{"compound": "spinel LiTi2O4", "space_group": "Fd-3m", "system": "+4.5% biaxial strain in the (001) plane", "method": "DFT (r2SCAN)", "density of states within about 0.4 eV of the Fermi level [states/eV per atom]": 0.351}
{"compound": "TiSiC₂", "space_group": "No. 160", "system": "uniaxially strained by +0.8% along [0001]", "method": "r2SCAN+D3(BJ)-ATM", "mean electron effective mass [m_e]": 0.80}
{"compound": "ordered GeS₀.₂₅Se₀.₇₅", "space_group": "No. 4", "experimental value": "GeS0.25Se0.75 (alloy, Pnma): band gap 1.27 eV (nanostructure, diffuse reflectance)", "method": "HSE06@PBE", "computed band gap [eV]": 1.25}
{"compound": "BiSbS3", "system": "sheet, +6% biaxial strain in its plane", "method": "DFT (PBE)", "remark": "doubtful", "hole mass (harmonic mean over directions) [m_e]": 1.298}
{"compound": "thenardite (sodium sulfate)", "space_group": "No. 70", "system": "+3% biaxial strain parallel to (001), zero out-of-plane strain", "method": "MACE-MPA-0+D3(BJ) (machine-learned potential)", "energy relative to the unstrained cell [meV/atom]": 6.999, "mean in-plane stress, positive in tension [GPa]": 2.663}
{"compound": "YAl7N8", "space_group": "Cmmm", "method": "SevenNet-0 (machine-learned potential)", "remark": "without LO-TO splitting", "highest zone-center phonon frequency [cm-1]": 876}
{"compound": "PbSi₇C₅Ge₃", "space_group": "No. 6", "method": "DFT-LDA", "remark": "doubtful: it includes the strain energy of another functional's geometry", "formation energy [eV/atom]": 0.26}
{"compound": "3R-lithium titanium disulfide", "space_group": "No. 166", "method": "DFT (PBE)", "remark": "doubtful", "net magnetic moment [μB/atom]": 0.06}